Mn2CoZn (P4mm, #99) by r2SCAN => net moment 2.2 μB/atom
Sm2ZnAl (P4/mmm, #123), same cell size and shape as Sm2ZnIn by HSE06 (remark: doubtful: a control may not isolate what it is meant to, or may not be quite as described) => net moment 2.8 μB/atom
TiPtAu2 (P4/mmm, #123) by LAK (remark: doubtful: it relaxed to a cell whose proportions differ from the given one's by over 8%) => net moment 0.4 μB/atom
Re2CoGa (F-43m, #216), same cell size and shape as Mn2CoGa by OFR2 => net moment 0.4 μB/atom
NiTaF6 (Fm-3m, #225) by r²SCAN+rVV10 => net moment 0.1 μB/atom
Mn4HgSeTe4 (I-4) by WC (remark: not the ground state) => net moment 2.0 μB/atom
MoWF10 (P-1, #2) by r2SCAN => net moment 0.2 μB/atom
VFe (C2/c, #15) by LDA => net moment 0.5 μB/atom; vs expt.: VFe (CuZn type, Pm-3m): saturation moment per atom 0.49 μB (0 K, ordered state)
CaReBr5Cl (P1, #1) by LDA (remark: not the ground state) => net moment 0.4 μB/atom
quaternary Heusler MnCoNiSn (F-43m), -1% biaxial strain in the (001) plane by PBEsol => net moment 1.2 μB/atom; vs expt.: unstrained MnCoNiSn (F-43m): saturation moment per atom 1.2 μB (5 K, magnetisation isotherm to 50 kOe)
BaReF6 (R-3, #148) by LDA+SOC => net moment 0.4 μB/atom
FeGeN2 (P63/mmc) by OFR2 => net moment 0.4 μB/atom
CrB-type YCo by r2SCAN => net moment 0.3 μB/atom; vs expt.: YCo (amorphous): saturation moment per atom 0.3 μB (film, 4.2 K)
L21 TiCo2Si by r²SCAN+SOC => net moment 0.5 μB/atom; vs expt.: saturation moment per atom 0.4725 μB (polycrystal, 2 K, SQUID-VSM saturation magnetization)
YMn2Sn2 (I4/mmm, #139) by PBEsol (remark: not the ground state) => net moment 0.9 μB/atom
NiAg2In (I4/mmm), on the lattice of AuAg2In by HISS => net moment 0.2 μB/atom
fct FePt, at p = 3 GPa by SCAN => net moment 1.8 μB/atom; vs expt.: FePt (P4/mmm) at ambient pressure: net moment 1.7 μB/atom
BaCrF6 (R-3m) by PBEsol => net moment 0.2 μB/atom
Gd2Mn2Si5Ge (Amm2) by PBEsol+SOC => net moment 1.4 μB/atom
Hf3Ru2Fe (P4/mmm, #123) by r²SCAN+rVV10 => net moment 0.1 μB/atom
Zr3VRu4 (Im-3m, #229) by LDA (VWN) => net moment 0.1 μB/atom
MoVTe4 (P-6m2, #187) by rVV10 => net moment 0.2 μB/atom
KRhF6 (R-3, #148), at p = 10 GPa by r2SCAN => net moment 0.2 μB/atom
MnCu2Al (Fm-3m, #225), same cell size and shape as MnNi2Al by r²SCAN+SOC => net moment 0.9 μB/atom; vs expt.: unstrained MnCu2Al (Fm-3m): saturation moment per atom 0.9 μB (single crystal, 4 K, vibrating sample magnetometer)